DFT results

Calculations on Pb2CaMoO6 in #225 with HSE06@PBE yield a calculated minimum direct band gap of 3.526 eV.

Calculations on cubic CsO4Cl with PBE0@PBE yield a calculated minimum direct band gap of 7.986 eV.

Calculations on WMo3O12 in #6 (uniaxial strain ∥ [100]: -2.4%) with HSE06@PBE yield a calculated minimum direct band gap of 3.226 eV.

Calculations on GeSn5N8 in Pm with HSEsol yield a calculated minimum direct band gap of 1.247 eV.

With GW (G0W0@PBE), we obtain for HfO2 in P42/nmc (at 7.5 GPa) a calculated minimum direct band gap of 6.403 eV. Experimentally, HfO2 (monoclinic, P21/c) at ambient pressure has a smallest direct gap of 5.61 eV (powder, 300 K, diffuse reflectance).

With PBEsol+D3, we obtain for LuBiAl2O6 in #146 (ε_biax = -1.2% in the (0001) plane) a calculated minimum direct band gap of 3.062 eV.

Calculations on CdZn3STe3 in #6 (ε_biax = -1% in the (001) plane) with HSE06@PBE yield a calculated minimum direct band gap of 1.503 eV.

Calculations on Sc3AlN4 in #123 (+2.4% strain along [110], no Poisson relaxation) with HSEsol yield a calculated minimum direct band gap of 1.047 eV.